{"compound": "InAuSb2", "space_group": "P3m1, trigonal", "system": "Hg_Au center, on 1 of 9 sublattice sites", "method": "r2SCAN", "density of states within about 0.4 eV of the Fermi energy [states/eV per atom]": 0.547}
{"compound": "AlB2-type ThAl2 (11-20)", "system": "d_slab = 8.8 Å", "method": "BLYP", "remark": "doubtful: it includes the strain energy of another functional's geometry", "surface energy γ [J/m^2]": 1.04}
{"compound": "W2Mo", "space_group": "I4/mmm", "system": "Ta substituting for W, 1 in 18", "method": "PBEsol", "cell parameter a [angstrom]": 3.147, "c-axis lattice parameter [angstrom]": 9.448, "average distance from the impurity site to the 8 nearest atoms [angstrom]": 2.743, "relative variation of the volume per atom [%]": 0.327}
{"compound": "hexagonal Na3Bi", "space_group": "P63/mmc", "system": "neutral Bi vacancy, 24-atom cell", "observed": "Na3Bi (6-layer polytype, P63/mmc): band gap = 0.07 eV (film, 3 layers, 4.5 K, scanning tunnelling spectroscopy)", "method": "PBE", "computed width of the largest electronic gap close to EF [eV]": 0.465, "computed E_LUMO − E_HOMO [eV]": 0.000}
{"compound": "AuCu", "system": "(110)-cut slab, t ≈ 10 Å, outermost Au atoms replaced with Zn", "method": "PBE", "mean distance to the closest neighbouring atom [angstrom]": 2.649, "distance between the outermost atomic planes [angstrom]": 7.817, "nearest-neighbour separation between a substitutional atom and the host film [angstrom]": 2.631}
{"compound": "Ba2OI2", "space_group": "Ibam, orthorhombic", "system": "neutral Li_i center, 30-atom simulation cell, with respect to the elemental phases", "method": "LDA", "defect formation enthalpy ΔHf [eV]": 1.01}
{"compound": "MoV4Si3", "space_group": "I4/mcm, tetragonal", "method": "PBEsol", "cell volume per atom [Å³ per atom]": 13.0}
{"compound": "CaZn3O4 (010)", "space_group": "Amm2, orthorhombic", "system": "d_slab = 11.8 Å", "method": "r2SCAN", "remark": "doubtful: the cells may differ in a second way, such as a distortion that only some of them made, so their differences needn't come from the stated change", "mean distance to the closest neighbouring atom [angstrom]": 1.963, "film thickness measured between the outermost atomic centers [angstrom]": 10.57, "shortest interatomic distance [angstrom]": 1.893}
{"compound": "rock-salt LiCl (001)", "space_group": "Fm-3m, cubic", "system": "d_slab = 10.2 Å", "method": "PBEsol", "film thickness measured between the outermost atomic centers [angstrom]": 7.747}
{"compound": "stishovite (SiO2)", "space_group": "P42/mnm, tetragonal", "system": "(100) slab, d_slab = 10.5 Å", "observed": "SiO2 (amorphous): ionisation energy = 9.4 eV", "method": "LDA", "ionization potential [eV]": 8.89}
{"compound": "NbW2MoS8", "space_group": "P3m1, trigonal", "system": "neutral Mo_W center (site 1 of 2), supercell size: 36 atoms", "method": "PBE+D3(BJ)", "remark": "doubtful", "density of states within about 0.4 eV of the Fermi energy [states/eV per atom]": 0.189}
{"compound": "In3P2As", "space_group": "P-3m1, trigonal", "system": "neutral Va_P center, supercell size: 24 atoms", "method": "LAK", "remark": "doubtful", "density of states within about 0.4 eV of the Fermi energy [states/eV per atom]": 0.265}